1. ordered Ba0.5Sr0.5O [C2/m, no. 12], biaxially strained by -3.6% in the (11-20) plane ({110} in cubic notation): DFT-PBE calculated widest gap near the Fermi level 2.301 eV, calculated gap between filled and empty levels 2.301 eV
2. SbScSe2Te [R3m, no. 160], point defect Br_{Te}, 1 of 7 replaced: PBE+D3(BJ) calculated widest gap near the Fermi level 0.489 eV, calculated gap between filled and empty levels 0.000 eV
3. GeSb2SeTe3, ultrathin sheet: DFT-PBE calculated widest gap near the Fermi level 0.281 eV, calculated gap between filled and empty levels 0.281 eV
4. ordered In0.5Ga0.5AlO3 [Cm, no. 8], point defect Si_{Al} (site 2 of 2), 1 of 6 replaced: DFT-PBEsol calculated widest gap near the Fermi level 2.592 eV, calculated gap between filled and empty levels 0.000 eV
5. Al3AsSb2 [Cm, no. 8], ε_biaxial = -1%, strain plane (001): DFT-PBE calculated widest gap near the Fermi level 1.044 eV, calculated gap between filled and empty levels 1.044 eV
6. ordered Mg0.25Zn0.75O [Pm, no. 6]: PBE0 calculated widest gap near the Fermi level 3.645 eV, calculated gap between filled and empty levels 3.645 eV; vs observed: Mg0.25Zn0.75O (alloy, P63mc): band gap 3.83 eV (film, optical absorption)
7. Mg2Zn4S3Te3 [Cm, no. 8], point defect Au_{Zn} (next to 1 S and 3 Te), 1 of 12 replaced: DFT-r2SCAN calculated widest gap near the Fermi level 1.078 eV, calculated gap between filled and empty levels 0.000 eV
8. Mg2CdZn2O5 [Cm], neutral Cd-on-Zn antisite (site 2 of 2), 30-atom cell: HSE06@PBE calculated widest gap near the Fermi level 1.777 eV, calculated gap between filled and empty levels 1.777 eV
9. ordered W0.5Mo0.5Se2 [P-6m2, no. 187]: DFT-HSE06 calculated widest gap near the Fermi level 1.361 eV, calculated gap between filled and empty levels 1.361 eV; vs observed: W0.5Mo0.5Se2 (monolayer, P63/mmc): optical gap 1.57 eV (monolayer, 300 K, photoluminescence)
10. Cs2Al2As2O7 [C2]: DFT-r2SCAN calculated widest gap near the Fermi level 4.040 eV, calculated gap between filled and empty levels 4.040 eV
11. SrAgAs [P63/mmc], neutral As-on-Ag antisite, 24-atom cell: r2SCAN+rVV10 calculated widest gap near the Fermi level 0.243 eV, calculated gap between filled and empty levels 0.243 eV
12. GaAl5N6 (gallium aluminum nitride) [P3m1, no. 156], point defect C_{N} (site 5 of 6), doped with 5.56% carbon: B3LYP calculated widest gap near the Fermi level 3.751 eV, calculated gap between filled and empty levels 0.000 eV, net spin moment of the cell 1 μB, largest spin moment on one atom 0.328 μB
13. BiSb3Te6, neutral point defect Sb_{Te} (site 4 of 6) in a sheet, calculated in a cell of 20 atoms: DFT-PBEsol calculated widest gap near the Fermi level 0.520 eV, calculated gap between filled and empty levels 0.000 eV
14. rutile titanium dioxide [P42/mnm, no. 136], neutral point defect V_{Ti}, calculated in a cell of 24 atoms: DFT-HSE06 calculated widest gap near the Fermi level 1.857 eV, calculated gap between filled and empty levels 0.000 eV, net spin moment of the cell 4 μB, largest spin moment on one atom 0.370 μB; vs observed: undoped TiO2 (rutile, P42/mnm): band gap 3.0 eV (direct)
15. SnBiSbTe4 [R3m, no. 160], point defect Zr_{Bi}, 1 of 4 replaced: DFT (LDA) calculated widest gap near the Fermi level 0.521 eV, calculated gap between filled and empty levels 0.000 eV
16. K4SnTe4 (potassium tin telluride) [P-43m, no. 215]: DFT-PBEsol calculated widest gap near the Fermi level 0.806 eV, calculated gap between filled and empty levels 0.806 eV
17. CuTaO3 (copper tantalum oxide) [Cmcm, no. 63], neutral point defect V_{O} (3-fold site), calculated in a cell of 30 atoms: PBE0 calculated widest gap near the Fermi level 3.719 eV, calculated gap between filled and empty levels 3.719 eV; vs observed: undoped CuTaO3 (R-3c): band gap 2.23 eV (powder, diffuse reflectance)
18. ordered Sn0.25Si0.75C [P-43m, no. 215], point defect Al_{Sn}, 1 of 8 replaced: DFT (LDA) calculated widest gap near the Fermi level 1.671 eV, calculated gap between filled and empty levels 0.000 eV
19. cesium tetrafluorobromate (CsBrF4) [C2/m, no. 12], point defect Se_{Br} (site 2 of 2), 1 of 4 replaced: rev-vdW-DF2 calculated widest gap near the Fermi level 1.486 eV, calculated gap between filled and empty levels 0.990 eV
20. ordered Al0.75Ga0.25As [P-43m, no. 215]: PBE+D3(BJ) calculated widest gap near the Fermi level 1.156 eV, calculated gap between filled and empty levels 1.156 eV; vs observed: Al0.75Ga0.25As (alloy, F-43m): band gap 2.0 eV (300 K, indirect, Schottky barrier photoresponse)
21. RbKH2 [R-3m], neutral K-on-Rb antisite, 28-atom cell: DFT-HSE06 calculated widest gap near the Fermi level 4.247 eV, calculated gap between filled and empty levels 4.247 eV
22. B3PAs2 [Imm2, no. 44], point defect Se_{As}, 1 of 10 replaced: PBEsol+D3(BJ) calculated widest gap near the Fermi level 0.972 eV, calculated gap between filled and empty levels 0.000 eV
23. Cu3TeS3Cl [R3m, no. 160], point defect Br_{Cl}, 1 of 4 replaced: DFT-HSE06 calculated widest gap near the Fermi level 1.912 eV, calculated gap between filled and empty levels 1.912 eV
24. rhombohedral boron carbide, point defect N_{C} (2-fold site), 1 of 12 replaced: DFT-HSE06 calculated widest gap near the Fermi level 1.274 eV, calculated gap between filled and empty levels 0.000 eV, net spin moment of the cell 1 μB, largest spin moment on one atom 0.596 μB; vs observed: undoped B4C (R-3m): band gap 2.09 eV (boron carbide, exact stoichiometry not stated; later revised value)
25. Al2GaNP2 [P3m1, no. 156]: DFT-HSE06 calculated widest gap near the Fermi level 0.205 eV, calculated gap between filled and empty levels 0.205 eV
26. ordered Mg0.5Cd0.5Te [P-4m2, no. 115]: TPSS calculated widest gap near the Fermi level 1.758 eV, calculated gap between filled and empty levels 1.758 eV
27. Si2CO6 [C2, no. 5]: DFT (LDA) calculated widest gap near the Fermi level 6.146 eV, calculated gap between filled and empty levels 6.146 eV
28. ordered Ge0.25Si0.75O2 [Cmmm, no. 65]: HSE06@PBE calculated widest gap near the Fermi level 6.077 eV, calculated gap between filled and empty levels 6.077 eV
29. ordered Hf0.25Zr0.25Ti0.5O2 [P2, no. 3], neutral point defect V_{O} (site 1 of 4), calculated in a cell of 24 atoms: rSCAN calculated widest gap near the Fermi level 2.796 eV, calculated gap between filled and empty levels 0.407 eV
30. Mg2Zn5O7 (magnesium zinc oxide) [R3m, no. 160], point defect Ag_{Mg} (site 2 of 2), 1 of 6 replaced: DFT-PBEsol calculated widest gap near the Fermi level 0.762 eV, calculated gap between filled and empty levels 0.000 eV
31. C3Si [P3m1], In substituting for Si, 1 in 9: DFT (LDA) calculated widest gap near the Fermi level 0.873 eV, calculated gap between filled and empty levels 0.000 eV
32. Ga3PAs2 [P3m1], under -0.75% of biaxial strain in the (0001) plane ({111} on the underlying cubic axes): HSE06@PBE calculated widest gap near the Fermi level 1.386 eV, calculated gap between filled and empty levels 1.386 eV